DFT results

We ran HSE06 on Li5Pd (space group P-62m) and found that its V/N is 16.2 Å^3/atom. We ran PBEsol on hexagonal CdCsSb (space group P63/mmc) and found that its V/N is 39.1 Å^3/atom. When orthorhombic ZnLi2Br2Cl2 (space group Cmm2) is calculated with r²SCAN+D3(BJ), the V/N is 24.2 Å^3/atom. We ran PET-OMat-S (machine-learned potential) on tetragonal Au2RhLa (space group I4/mmm) and found that its V/N is 20.2 Å^3/atom. We ran r²SCAN+SOC on bcc Ta (uniaxial [111] strain of +2.4%) and found that its V/N is 18.2 Å^3/atom. Experimentally, unstrained Ta (Im-3m) has a volume of 18.06 Å³/atom (diffraction). When orthorhombic GaZnHfMg (space group Pmmm) is calculated with mBEEF, the V/N is 17.1 Å^3/atom. We ran BLYP on tetragonal CdMgS2 (space group P-4m2) ((001) in-plane biaxial strain of -3.6%) and found that its V/N is 24.8 Å^3/atom. When rhombohedral GaTi2O (space group R3m) is calculated with r2SCAN, the V/N is 12.7 Å^3/atom. When MgZn5TeSSe4 (space group Cm) is calculated with MACE-MPA-0+D3(BJ) (machine-learned potential), the V/N is 23.7 Å^3/atom. When tetragonal PdCu5Ti2 (space group I4/mmm) is calculated with PET-OMat-S (machine-learned potential), the V/N is 13.7 Å^3/atom. When tetragonal AuCoPd2 (space group P4/mmm) is calculated with EAM (force field), the V/N is 14.5 Å^3/atom. When Hg5S3Te2 (space group I-4m2) is calculated with Stillinger-Weber (force field), the V/N is 28.2 Å^3/atom. We ran LDA on Al2SSe2 (space group Cm) and found that its V/N is 22.5 Å^3/atom. We ran PET-OMAD-S (machine-learned potential) on hexagonal RhKO2 (space group P63/mmc) and found that its V/N is 12.3 Å^3/atom. We ran PBEsol on rhombohedral MoNbTaP3 (space group R3) and found that its V/N is 15.0 Å^3/atom. When Cd2YBiO6 (space group R3) is calculated with r2SCAN, the V/N is 13.9 Å^3/atom. We ran PBEsol on LiNbO3 (space group P4mm) and found that its V/N is 12.4 Å^3/atom. As measured, LiNbO3 (R3c) has a volume of 10.61 Å³/atom (293 K, diffraction). We ran r²SCAN+SOC on cubic YLa3O (space group Pm-3m) and found that its V/N is 28.0 Å^3/atom. When cubic AgRb2AsF6 (space group Fm-3m) is calculated with r2SCAN, the V/N is 17.4 Å^3/atom. When tetragonal GeS2 (space group I-42d) ((110) in-plane biaxial strain of -1.2%) is calculated with HISS, the V/N is 23.7 Å^3/atom. Experimentally, unstrained GeS2 (I-42d) has a volume of 22.88 Å³/atom (diffraction). When tetragonal SnZn2Se4 (space group I-4) (at 1.5 GPa) is calculated with OFR2, the V/N is 24.1 Å^3/atom. We ran optB86b-vdW on rhombohedral Sc2Te3 (space group R-3c) and found that its V/N is 29.9 Å^3/atom. Experiment gives Sc2Te3 (Fddd) a volume of 29.41 Å³/atom (298 K, diffraction). We ran PBEsol on tetragonal Ag2BaSe2 (space group I41/amd) and found that its V/N is 28.3 Å^3/atom. When rhombohedral PbTl2GeBr6 (space group R3) is calculated with BLYP, the V/N is 41.9 Å^3/atom. When triclinic RuLaSr2O6 (space group P-1) is calculated with SevenNet-l3i5+D3(BJ) (machine-learned potential) (remark: not the ground state), the V/N is 14.8 Å^3/atom. We ran AM05 on monoclinic LuH2S2Cl (space group P21/m) and found that its V/N is 17.5 Å^3/atom. We ran PBEsol on tetragonal Hg2La3 (space group I4/mmm) and found that its V/N is 28.8 Å^3/atom. We ran r2SCAN on ScGaO3 (space group R-3) and found that its V/N is 10.6 Å^3/atom. We ran r²SCAN+rVV10 on orthorhombic K3F2Br (space group Immm) and found that its V/N is 24.6 Å^3/atom. We ran LDA on In2PSb (space group C2/m) and found that its V/N is 23.4 Å^3/atom. When tetragonal GaPt2Y3 (space group P4/mmm) is calculated with mBEEF, the V/N is 21.8 Å^3/atom. We ran SevenNet-l3i5 (machine-learned potential) on rhombohedral KB2NbO6 (space group R-3) and found that its V/N is 13.3 Å^3/atom.